In the lab, bulk GeAs (monoclinic layered, C2/m) shows a band gap of 0.8 eV (single crystal, 77 K, scanning tunnelling spectroscopy). We ran HSE06@PBE on a two-dimensional crystal of monoclinic GeAs (1-layer-thick film) and found that its calculated smallest direct gap is 2.227 eV.
When a two-dimensional crystal of SnGeSe2 in Pmc2_1 (1-layer-thick film) is calculated with DFT-LDA, the calculated smallest direct gap is 1.113 eV.